Within r²SCAN, tetragonal Cs₂TlVSe₄ (I-42m) (-2.25% [110] uniaxial strain, lateral dimensions fixed) is found to have a theoretical lowest direct band-gap energy E_dir of 1.873 eV.
hexagonal Mg₂Si (P-62m) was studied in PBEsol, where its E_form equals -0.12 eV per atom. Experimentally, Mg2Si (Fm-3m) has a formation enthalpy of -67 kJ/mol.